Sn$_3$S$_2$Se (P$\bar{3}$m1), +1% uniaxial deformation along [11$\bar{2}$0], cell otherwise fixed; PET-MAD-S 1.6 (machine-learned potential); energy relative to the unstrained cell 0.740 meV/atom; uniaxial stress, positive in tension 0.894 GPa
stannite CZGeS (I$\bar{4}$2m); PET-OMat-S (machine-learned potential); volume 19.0 Å³ per atom
antiperovskite AlTi$_3$N, 1.5 GPa; SevenNet-0 (machine-learned potential); volume 13.9 Å³ per atom
gamma-copper monobromide; PBE+U; mean electron effective mass 0.23 electron masses [expt.: electron mass = 0.21 m_e (quoted handbook value)]
SnMgO$_2$ (P2$_1$/m), ε_[010] = -1%, uniaxial; MACE-MPA-0 (machine-learned potential); volume 16.5 Å³ per atom
SnSSe, two-dimensional crystal, +0.75% in-plane uniaxial strain perpendicular to the shortest lattice vector; LDA; ionization potential 6.34 eV
Al$_2$LuLaO$_6$ (P$\bar{3}$m1); r2SCAN; hole mass (harmonic mean over directions) 2.009 m_e
delafossite CuInO2 (R-3m), +2% biaxial strain in the (0001) plane; PBE; energy relative to the unstrained cell 4.755 meV/atom
Ga$_3$AsSb$_2$ (Cc), P1 ordering; PBE (remark: doubtful: it includes the strain energy of another functional's geometry); formation energy -0.20 eV per atom
ordered Hg$_{0.5}$Zn$_{0.5}$S (Cm), +3% uniaxial deformation along [010], cell otherwise fixed; PBEsol; mean electron effective mass 0.07 electron masses
NiCoRu (C2/m), ε_[010] = -1.5%, uniaxial; r2SCAN; volume 11.8 Å³ per atom
In3SbS2Se4 (Cm); HSE06; calculated smallest direct gap 1.173 eV